Simulation summary

Ca<sub>3</sub>Lu<sub>2</sub>Ge<sub>3</sub> (No. 193)
functional: r²SCAN
cell volume per atom: 25.7 A^3/atom

CsTlFe<sub>2</sub>Se<sub>4</sub> (No. 8)
functional: r²SCAN+rVV10
cell volume per atom: 28.5 A^3/atom

KNaHfO<sub>3</sub> (No. 15)
functional: r²SCAN
magnetic moment per atom: 0.00 μB/atom

cinnabar (HgS) (P3121)
functional: r²SCAN+rVV10
ρ<sub>calc</sub>: 8.11 g cm⁻³
energy relative to competing phases: -158 meV atom⁻¹
cohesion energy: 2.15 eV/atom
experiment: density = 8.17 g/cm³ (α (red)); HgS (phase not stated): cohesive energy = 2.06 eV per atom

B<sub>2</sub>CN<sub>2</sub> (No. 6)
functional: r²SCAN+rVV10
ρ<sub>calc</sub>: 2.32 g cm⁻³
energy relative to competing phases: 66 meV atom⁻¹
cohesion energy: 7.04 eV/atom

KH2AsO4 (I-42d)
functional: HSE
theoretical energy gap: 6.33 eV

Li<sub>8</sub>Al<sub>4</sub>As (No. 166)
functional: GGA-PBE
theoretical energy gap: 0.00 eV

Cs2CuAlCl6 (I-42m)
functional: HSE
theoretical energy gap: 4.59 eV

hexagonal MnPtGa (P63/mmc), double counting: fixed, kelvin: 600
functional: PBEsol+DMFT at 600 K with a fixed double counting, paramagnetic
DMFT spectral gap in the paramagnetic state: 0.0 eV
maximum persistent local moment μ<sub>loc</sub> (one Cartesian component, paramagnetic DMFT): 3.7 μ_B
largest DMFT instantaneous on-site magnetic moment (z component): 3.86 μ_B

YCrSiO<sub>5</sub> (No. 15)
functional: r²SCAN+U
maximum on-site magnetic moment: 2.31 μ_B
μ<sub>0M</sub>: 0.00 T
energetic preference for ferromagnetism over the lowest-lying alternative ordering: -11.9 meV per magnetic atom

WFeB (No. 62)
functional: r²SCAN
elastic shear modulus: 176.7 GPa
Young's modulus of elasticity: 440 GPa

Ce<sub>2</sub>Co<sub>3</sub>Be (No. 166)
functional: GGA-PBE
ρ<sub>calc</sub>: 8.87 g cm⁻³
energy relative to competing phases: 6 meV atom⁻¹
cohesion energy: 4.83 eV/atom
Fermi-level density of states: 1.01 per eV per atom

KNiAsO<sub>4</sub> (No. 148)
functional: r²SCAN+rVV10
elastic shear modulus: 31 GPa
Young's modulus of elasticity: 81 GPa

K<sub>3</sub>Au<sub>3</sub>Sb<sub>2</sub> (No. 166)
functional: r²SCAN
ρ<sub>calc</sub>: 6.46 g cm⁻³
energy relative to competing phases: -29 meV atom⁻¹
cohesion energy: 2.79 eV/atom

KIrO4 (I41/a)
functional: r²SCAN
maximum on-site magnetic moment: 0.55 μ_B
μ<sub>0M</sub>: 0.00 T
energetic preference for ferromagnetism over the lowest-lying alternative ordering: -8 meV per magnetic atom

K<sub>2</sub>Ni<sub>2</sub>Sn(CN)<sub>4</sub> (No. 42)
functional: r²SCAN
magnetic moment per atom: 0.00 μB/atom

NaMo2O4 (P21/m)
functional: r²SCAN+rVV10
B<sub>0</sub>: 109 GPa

SrBiO<sub>2</sub>Cl (No. 63)
functional: r²SCAN+rVV10
magnetic moment per atom: 0.00 μB/atom

Li2CuAuO4 (Fmmm)
functional: r²SCAN
E<sub>f</sub>: -1.05 eV/atom

ThZrCl<sub>8</sub> (No. 82)
functional: r²SCAN
electronic contribution to the dielectric constant from r2SCAN: 4.05

CuP2 (Pca21)
functional: HSE
cell volume per atom: 16.5 A^3/atom
experiment: CuP2 (P21/c): volume = 16.14 Å³/atom (diffraction)

Sc<sub>2</sub>VSi<sub>2</sub> (No. 71)
functional: GGA-PBE
cell volume per atom: 17.7 A^3/atom

Tl<sub>2</sub>ZrS<sub>3</sub> (No. 11)
functional: GGA-PBE
cell volume per atom: 26.9 A^3/atom
experiment: volume = 25.30 Å³/atom (293 K, diffraction)

AgAuBr3Cl (C2)
functional: r²SCAN+rVV10
cell volume per atom: 26.7 A^3/atom

CuFe<sub>2</sub>S<sub>6</sub> (No. 58)
functional: GGA-PBE
cell volume per atom: 14.5 A^3/atom

NaHfON (P21/m)
functional: r²SCAN+rVV10
magnetic moment per atom: 0.00 μB/atom

KMoF<sub>4</sub> (No. 5)
functional: r²SCAN
E<sub>f</sub>: -2.74 eV/atom

Li<sub>2</sub>N<sub>3</sub> (No. 200)
functional: r²SCAN
maximum on-site magnetic moment: 0.15 μ_B
μ<sub>0M</sub>: 0.25 T
absolute DOS spin polarization at E<sub>F</sub>: 77 %
energetic preference for ferromagnetism over the lowest-lying alternative ordering: 53 meV per magnetic atom

YMgGa (No. 189)
functional: GGA-PBE
cell volume per atom: 22.7 A^3/atom
experiment: volume = 22.47 Å³/atom (293 K, diffraction)

B2 cobalt monoaluminide
functional: r²SCAN
elastic shear modulus: 136 GPa
Young's modulus of elasticity: 326 GPa
experiment: Young's modulus = 294 GPa (B2)

RbAs (No. 14)
functional: r²SCAN+rVV10
ρ<sub>calc</sub>: 3.99 g cm⁻³
energy relative to competing phases: -22 meV atom⁻¹
cohesion energy: 2.52 eV/atom

KTi2F6 (P4/nmm)
functional: r²SCAN
cell volume per atom: 14.9 A^3/atom